Calculated properties

Compound; Space group; System; Functional; Remark; Result; lab value
orthorhombic Ca₂O₄Sn; Pbam; temperature: 300, mass of: Sn, mass: 91.2; Boltzmann equation in PET-MAD, on a structure that the potential relaxed and DFT didn't, with Sn's mass set to 91.2; -; "average κL at room temperature (MLIP, BTE, one element's mass modified) 11.18 W/(m·K); κL along the highest-κL direction with one element's mass modified (BTE, MLIP, 300 K) 16.78 W/(m·K); smallest eigenvalue of κ_lat (MLIP, phonon BTE, T = 300 K, one element's mass altered) 8.24 W/(m·K); lattice thermal conductivity anisotropy ratio κ_max/κ_min at room temperature (BTE, machine-learned potential, one element's mass changed) 2.04; average isotopically pure lattice thermal conductivity at room temperature (BTE, machine-learning potential, atomic mass of one element changed) 11.34 W/(m·K); average fractional linewidth Γ/ω at room temperature from the ML-potential phonon BTE with a fictitious mass for one atomic species 1.43 %"; -
cubic La₃Te₄; I4̄3d; -; DFT (PBEsol); -; bulk modulus B 59 GPa; bulk modulus 50 GPa (experimental value quoted in Table 1)
Sr2Ga; Pnma; (110) surface; r2SCAN+rVV10; -; workfunction 2.56 eV; -
rhombohedral N₂YZr; R3̄m; -; r2SCAN+rVV10; -; magnetic moment per atom 0.00 μ_B/atom; -
cubic AcN; Fm3̄m; -; hybrid DFT (HSE06); -; formation energy per atom -1.10 eV atom⁻¹; -
hexagonal S₄TaW; P6̄m2; -; DFT (r2SCAN); -; "optical transmission window width above the lowest-energy plasmon 0.23 eV; photon-energy span of the hyperbolic band 0.34 eV; metric chroma (C*) 8; lightness index L* 62; a* (CIE 1976 L*a*b*) 2; CIELAB yellow-blue coordinate b* -7"; -
TaVW; Imma; -; Eliashberg theory (on r2SCAN's linear response, with PBEsol's spin-orbit correction); -; "γ (r2SCAN, with SOC correction if any) 3.95 mJ/(mol K²); anisotropic Eliashberg Tc (r2SCAN, with any spin-orbit correction) 0.0 K; r2SCAN electron-phonon coupling constant λ including any spin-orbit correction 0.24; superconducting critical temperature Tc (isotropic Migdal–Eliashberg, r2SCAN, with any spin–orbit coupling correction) 0.0 K; λep⟨(ħω)²⟩ 163.4 meV²; α²F-weighted log-average phonon energy from r2SCAN, including any correction for SOC 22.1 meV"; -
monoclinic Ba₂SiTe₄; P2₁/m; -; strained cells' stresses (r2SCAN+rVV10); -; longitudinal modulus M passed to AMSET 42 GPa; -
Ta8InC4; C2/m; -; DFT (r2SCAN); -; "shear modulus μ 111 GPa; modulus of elasticity in tension 287 GPa"; -
fergusonite LuNbO4; C2/c; -; DFT (r2SCAN); -; "lattice thermal conductivity along the a axis at room temperature from the Boltzmann transport equation with r2SCAN 5.43 W/(m·K); lattice thermal conductivity along the b axis at room temperature (BTE, r2SCAN) 4.06 W/(m·K); κL,c(300 K) from DFT (r2SCAN) + phonon BTE 5.26 W/(m·K); phonon mean-free-path at a normalised accumulated thermal conductivity of 0.5 at room temperature (Peierls–Boltzmann equation, r²SCAN) 19.5 nm; r2SCAN-BTE orientationally averaged lattice thermal conductivity at room temperature in the isotopically pure limit 4.96 W/(m·K); Γ_4ph/Γ_total of heat-carrying phonons at room temperature (r2SCAN, BTE) 6.8 %"; -
monoclinic Na₅Pb; C2/m; -; DFT (r2SCAN); -; "mass per unit volume 2.84 g/cc; energy relative to the most stable decomposition products 40 meV per atom; cohesive energy (E_coh) 1.50 eV atom⁻¹; DOS at EF 0.39 per eV per atom"; -
B-site ordered inverse spinel Fe₂NiO₄; P4₁22; temperature: 300; r2SCAN+U; -; "four-phonon scattering fraction for heat-carrying modes at room temperature from the Boltzmann transport equation with r2SCAN+U 3.4 %; thermal-conductivity-weighted median phonon mean free path Λ50 at room temperature (Boltzmann transport, r2SCAN with Hubbard U) 226.7 nm"; -
orthorhombic AsMg₂N₃; Cmc2₁; -; DFT (r2SCAN); -; bulk modulus B 141 GPa; -
monoclinic MoRu₂; C2/m; -; DFT (r2SCAN); -; bulk modulus B 306 GPa; -
triclinic Ag₆Au₂Pd₃; P1̄; -; DFT (r2SCAN); -; "shear modulus μ 38 GPa; modulus of elasticity in tension 104 GPa"; -
rhombohedral Al₃MgNi₄; R3̄m; -; DFT (r2SCAN); -; volume per atom 12.1 A^3/atom; -
orthorhombic Ca₂O₄Pt; Pbam; (111) slab; DFT (r2SCAN); -; surface energy σ 1.52 J m⁻²; -
K2Cu3Ge5O14; P-1; temperature: 300; Boltzmann equation in PET-OMat, on a structure that the potential relaxed and DFT didn't; without scattering by spins; "lattice thermal conductivity along the b axis at room temperature from the Boltzmann transport equation with a machine-learning potential 1.37 W/(m·K); lattice contribution to the c-axis thermal conductivity at room temperature from Boltzmann transport theory with a machine learning potential (MLP) 1.37 W/(m·K)"; -
Zr5Sn3N; P63/mcm; -; DFT (r2SCAN); -; formation energy per atom -0.95 eV atom⁻¹; -
boron subarsenide (AsB₆); -; -; DFT (r2SCAN); -; "λ (r2SCAN, 0.1 holes/atom) 0.85; logarithmic average frequency of the Eliashberg function α²F(ω) from r2SCAN with 0.1 doped holes per atom 57.1 meV; superconducting critical temperature Tc at a hole doping of 0.1 per atom (anisotropic theory, r2SCAN) 36.3 K; r2SCAN superconducting transition temperature at a doping of 0.1 holes per atom 34.8 K"; -
orthorhombic Au₂Se₄SiSr; C222₁; -; hybrid DFT (HSE06); -; calculated direct gap Eg^dir 1.75 eV; -
cubic CaF₂; Fm3̄m; -; DFT (r2SCAN); -; magnetic moment per atom 0.00 μ_B/atom; -
tetragonal Al₄Ni₃Pt; P4/mmm; -; phonons alone in r2SCAN, at 300 K; -; mean free path of conduction electrons at room temperature with the r2SCAN meta-GGA 12.0 nm; -
tetragonal Al₅Co₂Ta; I4/mmm; (101) slab, spin-paired calculation; DFT (r2SCAN); -; surface energy σ 2.33 J m⁻²; -